According to r2SCAN+SOC, Ba4Cu3Au (P-6m2) has a volume per atom of 37.1 Å3/atom. According to SevenNet-l3i5 (machine-learned potential), GePtO4 (I4_1md, no. 109) has a volume per atom of 10.7 Å3/atom. At the GGA-PBEsol level, Pt3Au2Cu (P-3m1, no. 164) (uniaxial strain ∥ [1-100]: -1.5%) shows a volume per atom of 15.0 Å3/atom. At the OFR2 level, Ti2AgH2 (I4/mmm, no. 139) shows a volume per atom of 10.8 Å3/atom. According to BLYP, Sn2GeSi (Pmm2, no. 25) (uniaxial strain ∥ [010]: -1.5%) has a volume per atom of 30.8 Å3/atom. At the DFT-LDA level, Al2CO (P-4m2) shows a volume per atom of 10.8 Å3/atom. According to SCAN+rVV10, MoVS3Se (P3m1, no. 156) has a volume per atom of 18.4 Å3/atom. At the r2SCAN+SOC level, Zr8AlIn (P4/m, no. 83) shows a volume per atom of 22.2 Å3/atom. At the HISS level, In5GaAs4Sb2 (C222, no. 21) shows a volume per atom of 28.9 Å3/atom. At the GGA-PBEsol level, Ca2NF (R-3m, no. 166) shows a volume per atom of 15.1 Å3/atom. According to r2SCAN meta-GGA, SrCO3 (C2/m, no. 12) has a volume per atom of 13.5 Å3/atom. In experiments on SrCO3 (Pnma), the volume is 12.84 Å³/atom (diffraction). According to MACE-MPA-0 (machine-learned potential), Al2O3 (P6_3/mmc, no. 194) has a volume per atom of 9.3 Å3/atom. In the lab, Al2O3 (R-3c) shows a volume of 8.53 Å³/atom (diffraction). At the BEEF-vdW level, ScInSb2S6 (R3m, no. 160) shows a volume per atom of 25.1 Å3/atom. At the DFT-LDA level, Hg2InAlI4 (P1, no. 1) (+1.5% biaxial strain parallel to (001)) shows a volume per atom of 35.3 Å3/atom. At the PET-OMat-S (machine-learned potential) level, Mg2TeS (Cm, no. 8) shows a volume per atom of 28.2 Å3/atom. According to r2SCAN meta-GGA, Nb4W2Mo3 (P-3m1, no. 164) has a volume per atom of 16.6 Å3/atom. According to GGA-PBEsol, MgInZr8Cu2 (I4/mmm, no. 139) has a volume per atom of 20.3 Å3/atom. According to GGA-PBEsol, SrAgZn2Sn (Imm2, no. 44) has a volume per atom of 22.0 Å3/atom. According to r2SCAN meta-GGA, CsAlS2 (C2/c) (+0.8% uniaxial strain along [010]) has a volume per atom of 31.4 Å3/atom. At the GGA-PBEsol level, YRhTe (F-43m, no. 216) (-1.6% biaxial strain parallel to (111)) shows a volume per atom of 22.0 Å3/atom. At the BEEF-vdW level, Sc4PAsBi2 (P2/m, no. 10) shows a volume per atom of 23.5 Å3/atom. At the r2SCAN+D3(BJ) level, 1T-VSe2 (P-3m1, no. 164) (+0.8% biaxial strain parallel to (0001)) shows a volume per atom of 20.4 Å3/atom. At the PET-OMat-S (machine-learned potential) level, GaAlN2 (R-3m) (+2.4% uniaxial strain along [11-20]) shows a volume per atom of 9.2 Å3/atom. According to PET-OMat-S (machine-learned potential), TiNb2Ru (F-43m, no. 216) (9 GPa) has a volume per atom of 15.7 Å3/atom.